Calculated properties

Formula & Symmetry & System & measured & Theory & Remark & Result \\
\hline
Ni6HgSn & R-3m & - & - & DFT-PBEsol & - & volume 13 Å³/atom \\
HfMo & Cmmm & - & - & DFT-PBE & - & density of states within about 0.2 eV of the Fermi level 1.090 states/eV per atom; mean Fermi velocity 5.201 10⁵ m/s \\
Li2CdSn & Fm-3m & - & - & PET-OMat-S (machine-learned potential) & without LO-TO splitting & highest zone-center phonon frequency 289 cm-1 \\
BAl2P2As & Imm2 & - & - & PET-OMAD-S (machine-learned potential) & - & volume 18 Å³/atom \\
ZrMoN2 & P-3m1 & cell parameters taken from TiMoN2 & - & TPSS & - & theoretical band gap 0.0 eV \\
BaTiO3 & Amm2 & -1.5% uniaxial strain along [010] & BaTiO3 (Amm2): a = 3.99, b = 5.669, c = 5.682 Å (diffraction, on the paper's own axes); unstrained BaTiO3 (tetragonal, P4mm): density = 6.06 g/cm³ (single crystal, 299 K) & DFT-PBEsol & - & lattice constant a 3.983 Å; lattice constant b 5.599 Å; lattice constant c 5.698 Å; density 6.094 g/cm³; mean distance to the nearest neighbour 2.079 Å; shortest distance from O to its first shell of neighbours 1.873 Å \\
BaCu2O2 & I41/amd & biaxially strained by -1.5% in the (100) plane & - & PW91 & - & theoretical smallest direct gap 1.313 eV \\
HfTiS4 & P-3m1 & -2% biaxial strain in the (0001) plane & - & optB88-vdW & - & energy relative to the unstrained cell 9.370 meV/atom; mean in-plane stress, positive in tension -3.701 GPa \\